Simulation summary

With DFT (LDA), we obtain for a sheet of rhombohedral BiI3 (space group R-3, No. 148) (3-layer-thick film) a theoretical direct gap Eg,dir of 2.272 eV. As measured, bulk BiI3 (R-3) has a smallest direct gap of 1.96 eV (single crystal, spectroscopic ellipsometry).

With DFT (PBE), we obtain for a LiFeP(100) slab (space group P4/nmm, No. 129) (d_slab = 3.7 Å) (remark: doubtful) a γ_surf of 1.57 J m-2.